First-principles data

(0001) phenacite-type Ge$_{3}$N$_{4}$ surface, 4.7 Å thick layer by PET-MAD-S 1.6 (machine-learned potential) -> surface energy γ 2.32 J/m²
rock-salt PbSe [Fm-3m] by DFT (PBEsol) -> computed E$_{gap}$ 0.17 eV; vs experiment: band gap 0.27 eV (halite)
monoclinic IrNi$_{3}$Si$_{4}$ [Pm, #6], As dopant on a Si site (site 4 of 4), 1 out of 16 by DFT (PBE) (remark: doubtful: it includes the strain energy of another functional's geometry) -> substitution energy 0.73 eV
monoclinic In$_{2}$PAs [Pm, #6], neutral vacancy on the As sublattice (site 2 of 3), 24-atom cell, chemical potentials of the pure elements by PBE+D3(BJ) (remark: doubtful: it includes the strain energy of another functional's geometry) -> defect formation energy 2.13 eV
cubic InAl$_{3}$N$_{4}$ [Pm$\bar{3}$m, #221] by DFT (PBE) -> density 5.314 g cm⁻³, average distance from each atom to its closest neighbor 2.142 angstrom, length of lattice vector a 4.285 angstrom, mean bond length at the Al site for 6-fold coordination 2.142 angstrom, mean bond length at the In site for 6-fold coordination 2.142 angstrom
In2Te5 [Cmc21], sheet, 1 layer by HSE06@PBE -> ionisation energy 5.34 eV
(100) tetragonal InHg$_{2}$ surface [I4/mmm, #139], 7.3 Å thick layer by DFT (PBEsol) -> average distance from each atom to its closest neighbor 3.035 angstrom, vertical distance between the film's topmost and bottommost nuclei 5.388 angstrom, shortest nearest-neighbor distance 2.995 angstrom
MoWO6 [P4mm], neutral W-on-Mo antisite, 32-atom cell by HSE06@PBE -> computed widest DOS gap near the Fermi level E$_{F}$ 1.885 eV, computed energy separation between the highest filled and lowest empty states 1.885 eV
monoclinic NbAlO$_{4}$, N dopant on an O site (site 2 of 4), 1 out of 32 by DFT (PBE) -> M$_{tot}$ per cell 1 μB, largest single-site spin moment (m$_{max}$) 0.535 μB
(11$\bar{2}$0) hexagonal InAg surface [P$\bar{6}$m2, #187], 9.5 Å thick layer by DFT-LDA -> work function φ 4.12 eV
(10$\bar{1}$0) wurtzite SnC surface [P6$_{3}$mc, #186], 15.4 Å slab, dangling bonds saturated with H by DFT (r2SCAN) -> CBM depth below vacuum 2.82 eV
rhombohedral In$_{4}$SiGe$_{3}$O$_{14}$ [R$\bar{3}$m, #166] by DFT (PBE) -> volume per atom 10.7 A^3/atom
orthorhombic Li$_{2}$Si$_{2}$O$_{5}$ [Ccc2, #37] by rigid-ion Morse (force field) -> volume per atom 11.5 A^3/atom; vs experiment: volume 11.23 Å³/atom (293 K, diffraction)
orthorhombic CuPtCo$_{2}$ [Pmmm, #47] by PET-OMat-S (machine-learned potential) -> E$_{form}$ 0.03 eV/atom
orthorhombic NiCo$_{2}$Rh [Pmm2, #25] by AM05 -> density of states N(E) averaged over approximately E$_{F}$ ± 0.4 eV 1.178 states/eV per atom, spin polarisation of the electronic states near the Fermi level -39.86 %, largest single-site spin moment (m$_{max}$) 1.835 μB
PtZrSe$_{2}$Te$_{2}$, nanosheet by DFT-LDA (remark: doubtful) -> CBM depth below vacuum 4.78 eV